Calculated properties

When As4BGa4P (space group Imm2) is calculated with GFN1-xTB (tight binding), the cell volume per atom is 21.3 Å3/atom.
We ran MS-PBEl on N2NbZr (space group P-6m2) and found that its cell volume per atom is 11.3 Å3/atom.
When Mo5Ni4 (space group I4/mmm) (-1% uniaxial strain along [110]) is calculated with PET-OMat-S (machine-learned potential), the cell volume per atom is 13.4 Å3/atom.
When CCuN2 (space group R-3m) (-1.5% uniaxial strain along [0001]) is calculated with MACE-MPA-0 (machine-learned potential), the cell volume per atom is 10.1 Å3/atom. Measurements on unstrained CCuN2 (Cmcm) find a volume of 10.86 Å³/atom (diffraction).
When H4PbNCl3 (space group R3) is calculated with LDA, the cell volume per atom is 18.0 Å3/atom.
We ran r²SCAN on AgAl4Ba2Mg (space group C2/m) (-0.8% uniaxial strain along [010]) and found that its cell volume per atom is 28.4 Å3/atom.
We ran r²SCAN on AgAl3Ba2Cd4 (space group P-4m2) and found that its cell volume per atom is 26.1 Å3/atom.
When CuLa2O6Pd (space group R-3) is calculated with mBEEF, the cell volume per atom is 12.3 Å3/atom.
When Hg4Se7TeZn4 (space group P3m1) is calculated with Stillinger-Weber (force field), the cell volume per atom is 25.8 Å3/atom.
We ran r²SCAN on MnO6RaTe (space group P312) (at 6 GPa) and found that its cell volume per atom is 14.4 Å3/atom.
We ran r²SCAN on Lu6Se5 (space group C2/m) and found that its cell volume per atom is 23.2 Å3/atom.
When Pd8Ag (space group I4/mmm) (+1.2% biaxial strain in the (001) plane) is calculated with GFN1-xTB (tight binding), the cell volume per atom is 16.2 Å3/atom.